Simulation summary

Within DFT (LDA), a sheet of 2H-SnS2 (P-3m1) (1 layer) is found to have a theoretical VBM–CBM gap of 1.47 eV. Measurements on SnS2 (P-3m1) find a band gap of 2.27 eV (monolayer).
Within HSE06@PBE, As$_2$BaGa$_2$ (#14) is found to have a theoretical VBM–CBM gap of 1.64 eV.
Within DFT-r2SCAN, a (10$\bar{1}$0)-oriented surface of NiPdSi (#189) (16.0 Å thick film) is found to have a theoretical VBM–CBM gap of 0.00 eV.
Within PBE0@PBE, a (110)-oriented surface of 3C-AlN (12.4 Å thick film) is found to have a theoretical VBM–CBM gap of 4.75 eV. Measurements on bulk AlN (zincblende, F-43m) find a band gap of 5.34 eV.
Within WC, a (110)-oriented surface of zincblende GaP (#216) (7.8 Å thick film) is found to have a theoretical VBM–CBM gap of 1.29 eV. Experiment gives bulk GaP (F-43m) a band gap of 2.35 eV.
GaLuO$_3$ (#194) was studied in DFT-HSE06, where its theoretical VBM–CBM gap equals 4.44 eV.
Within PBE+D3(BJ), a sheet of BiInSb$_4$Te$_9$ (#8) (2-layer) is found to have a theoretical VBM–CBM gap of 0.23 eV.
Within HSE06@PBE, HgNa$_2$O$_2$ (#139) is found to have a theoretical VBM–CBM gap of 3.22 eV.
ordered In$_{0.5}$Al$_{0.5}$P (#8) was studied in DFT-HSE06, where its theoretical VBM–CBM gap equals 2.04 eV. In experiments on In0.5Al0.5P (alloy, F-43m), the smallest direct gap is 2.61 eV (film, 6e+17 carriers per cm³, p-type cladding layer in laser structure, photoreflectance).
Within DFT-r2SCAN, a (100)-oriented surface of Ge$_2$PtZr (#31) (8.1 Å thick film) is found to have a theoretical VBM–CBM gap of 0.00 eV.
Within DFT (LDA), a (001) film of NiGe (about 12 Å thick) is found to have a theoretical VBM–CBM gap of 0.00 eV.
Within HSE06@PBE, a (110)-oriented surface of stishovite (O$_2$Si) (#136) (5.9 Å thick film) is found to have a theoretical VBM–CBM gap of 6.25 eV. In the lab, bulk O2Si (P42/mnm) shows an optical gap of 8.75 eV (single crystal, 290 K, optical absorption threshold).
Within DFT-PBE, β-Ge$_3$N$_4$ (#176) is found to have a theoretical VBM–CBM gap of 1.82 eV.
rocksalt AgCl was studied in PBE+D3, where its theoretical VBM–CBM gap equals 0.90 eV. Experimentally, AgCl (Fm-3m) has a band gap of 3.2 eV (indirect).
A sheet of Sn3S2Se4 (C2/m) (2 layers) was studied in HSE06@PBE, where its theoretical VBM–CBM gap equals 1.50 eV.
Within GW (G0W0 from PBE), Al$_2$As$_2$GaInSb$_2$ (#42) is found to have a theoretical VBM–CBM gap of 0.65 eV.